* ScPo2 (P-3m1): vdW-DF-cx volume 31 A^3/atom
* TlGaSe2 (P-4m2): r2SCAN+rVV10 volume 30 A^3/atom [experiment: TlGaSe2 (I4/mcm): volume 26.01 Å³/atom (diffraction)]
* Ba4PoS3 (C2/m): r2SCANh volume 36 A^3/atom
* Ca3 Sn1 Te4 (#221): r2SCAN+rVV10 volume 32 A^3/atom